DFT results

When Ta<sub>Sn</sub><sup>0</sup> (site 2 of 2) in Ta<sub>2</sub>Sn<sub>3</sub>Se<sub>10</sub> (P-3m1, trigonal) (45-atom cell) is calculated with HSE03, the density of states within about 0.4 eV of the Fermi energy is 0.275 states/eV per atom.
We ran r2SCAN on a neutral W-on-Ta antisite (site 4 of 5) in Ta14WMo (P4/mmm) (32-atom cell) and found that its density of states within about 0.4 eV of the Fermi energy is 1.133 states/eV per atom.
We ran WC on CeScSi (I4/mmm, tetragonal) and found that its calculated VBM–CBM gap is 0.0 eV.
When Mo3VTe8 (P-6m2) is calculated with r2SCAN, the calculated highest occupied to lowest unoccupied eigenvalue gap is 0.129 eV.
When V<sub>Sb</sub><sup>0</sup> (4-fold site) in La<sub>2</sub>ZrRh<sub>4</sub>Sb<sub>3</sub> (P-4m2, tetragonal) (30-atom cell) is calculated with WC, the density of states within about 0.4 eV of the Fermi energy is 0.745 states/eV per atom.
When YScIn4N6 (C2/m) is calculated with r2SCAN, the mean separation ⟨d⟩ between scandium and its 6 closest neighbors is 2.298 angstrom and the mean separation ⟨d⟩ between yttrium and its 6 closest neighbors is 2.385 angstrom.
When a (100)-oriented surface of stishovite (silicon dioxide) (P4<sub>2</sub>/mnm, tetragonal) (10.5 Å film) is calculated with HSE06@PBE, the calculated VBM–CBM gap is 6.7 eV. Experiment gives bulk SiO2 (P42/mnm) an optical gap of 8.75 eV (single crystal, 290 K, optical absorption threshold).
We ran PBEsol on Cr<sub>2</sub>Pd<sub>2</sub>Ag<sub>3</sub>Au (Fmmm, orthorhombic) and found that its density of states within about 0.4 eV of the Fermi energy is 0.638 states/eV per atom, its DOS spin polarization near E<sub>F</sub> is 76.35 %, its Voigt–Reuss–Hill shear modulus is 54.00 GPa, its Hill Young's modulus E<sub>H</sub> is 144.2 GPa, its frequency of the highest optical mode at Γ in the computed cell is 224.9 cm⁻¹ and its maximum site-projected spin moment is 3.655 μ_B.
We ran PBEsol on the (0001) Li<sub>2</sub>ZnSi surface (P6<sub>3</sub>/mmc, hexagonal) (4.1 Å film) and found that its ionisation energy is 2.0 eV.
We ran PBEsol on B<sub>Si</sub> in caesium hexafluorosilicate (Cs<sub>2</sub>SiF<sub>6</sub>) (Fm-3m, cubic) (1 in 4) and found that its total spin moment per cell is 1 μ_B and its maximum site-projected spin moment is 0.127 μ_B.
We ran r²SCAN+rVV10 on V<sub>Ni</sub><sup>0</sup> (site 2 of 5) in Co<sub>3</sub>Ni<sub>5</sub> (Pmm2, orthorhombic) (32-atom cell) and found that its density of states within about 0.4 eV of the Fermi energy is 0.998 states/eV per atom, its DOS spin polarization near E<sub>F</sub> is -72.56 %, its total spin moment per cell is 36.43 μ_B and its maximum site-projected spin moment is 1.987 μ_B.
When the (110) Sr<sub>2</sub>PtH<sub>6</sub> surface (Cmce, orthorhombic) (7.7 Å film) is calculated with r2SCAN, the ionisation energy is 4.0 eV.
When Ca<sub>Ga</sub><sup>0</sup> (4-fold site) in CaGa<sub>2</sub>Al (Pnma, orthorhombic) (32-atom cell, from the pure elements) is calculated with HSE06 (remark: doubtful: it includes the strain energy of another functional's geometry), the defect formation energy is 1.8 eV.
When the (010) surface of Cs2CaClI3 (Immm) (9.1 Å film) is calculated with PBEsol, the ionisation energy is 5.3 eV.
We ran SCAN+rVV10 on a slab model of the (100) surface of dinickel silicide (Ni<sub>2</sub>Si) (about 8 Å thick, with Pd for the outermost Ni) and found that its density of states within about 0.2 eV of the Fermi energy is 0.352 states/eV per atom.
We ran MACE-MPA-0 (machine-learned potential) on BaSr<sub>2</sub>CaSb<sub>2</sub>O (I4mm, tetragonal) and found that its Voigt–Reuss–Hill shear modulus is 21.92 GPa, its Hill Young's modulus E<sub>H</sub> is 54.38 GPa, its c<sub>11</sub> is 72.29 GPa, its c<sub>12</sub> is 21.83 GPa, its c<sub>13</sub> is 20.20 GPa and its c<sub>33</sub> is 50.25 GPa.
When TiV<sub>2</sub>Sb (P4<sub>2</sub>/mmc, tetragonal) is calculated with LDA, the density of states within about 0.4 eV of the Fermi energy is 1.293 states/eV per atom.
When Hf<sub>2</sub>TaS<sub>4</sub>Se<sub>2</sub> (P3m1, trigonal) is calculated with PBEsol, the density of states within about 0.4 eV of the Fermi energy is 0.271 states/eV per atom.
We ran HSE06 on the (11-20) CsMnVCl<sub>6</sub> surface (P312, trigonal) (9.5 Å film) and found that its ionisation energy is 7.3 eV.
We ran r²SCAN+rVV10 on Y<sub>Sc</sub> in CaMgScIn (F-43m, cubic) (1 in 8) and found that its energy of substitution is -0.2 eV.
We ran PBEsol on Ir<sub>Co</sub> in TiCoPdGa (F-43m, cubic) (1 in 8) and found that its density of states within about 0.4 eV of the Fermi energy is 0.834 states/eV per atom, its DOS spin polarization near E<sub>F</sub> is -6.84 %, its total spin moment per cell is 3.888 μ_B and its maximum site-projected spin moment is 0.898 μ_B.
We ran LDA on V<sub>Te</sub><sup>0</sup> (site 4 of 6) in Cd<sub>2</sub>ZnTe<sub>3</sub> (Pm, monoclinic) (24-atom cell, from the pure elements) (remark: doubtful: it includes the strain energy of another functional's geometry) and found that its defect formation energy is 3.2 eV.
We ran HSE06 on the (10-10) BaRhPt<sub>2</sub>Ga<sub>4</sub> surface (R-3m, rhombohedral) (3.7 Å film) (remark: doubtful) and found that its density of states within about 0.2 eV of the Fermi energy is 0.450 states/eV per atom.
When a neutral Ta vacancy in TaMoC2 (P-3m1) (36-atom cell, from the pure elements) is calculated with HSE06 (remark: doubtful: it includes the strain energy of another functional's geometry), the defect formation energy is 4.8 eV.